Computed values

r²SCAN gives RbCu2TaS4 (Ama2) a volume of 24.4 Å3/atom.
r2SCAN+rVV10 predicts that Cs2ZnH4 (Pnma) has a volume of 20.6 Å3/atom.
HSE06 gives AgCdI$_3$ (Cc, no. 9) a volume of 41.6 Å3/atom.
r²SCAN gives NaLaTi$_2$O$_6$ (R3, no. 146) a volume of 11.6 Å3/atom.
r²SCAN gives orthorhombic Cr$_2$B a volume of 9.3 Å3/atom. Experiment gives Cr2B (I4/mcm) a volume of 9.67 Å³/atom (diffraction).
GGA-PBEsol predicts that CaZrF$_6$ (P4$_2$/m, no. 84) has a volume of 12.8 Å3/atom.
r²SCAN gives Ni$_3$Be$_3$As$_2$ (R$\bar{3}$m, no. 166) a volume of 11.2 Å3/atom.
GGA-PBEsol predicts that Cu3AlSn (P-6m2) has a volume of 14.9 Å3/atom.
HSE06 predicts that CuCd$_2$AlTe$_4$ (I$\bar{4}$2m, no. 121) has a volume of 31.4 Å3/atom.
r²SCAN gives Ga$_3$O$_3$(BO$_3$) (P6$_3$/m, no. 176) a volume of 10.1 Å3/atom.
r²SCAN gives monoclinic Cu$_2$SnS$_3$ a volume of 20.0 Å3/atom. Experiment gives Cu2SnS3 (Cc) a volume of 20.11 Å³/atom (diffraction).
GGA-PBEsol predicts that HfZrS (P-6m2) has a volume of 19.3 Å3/atom.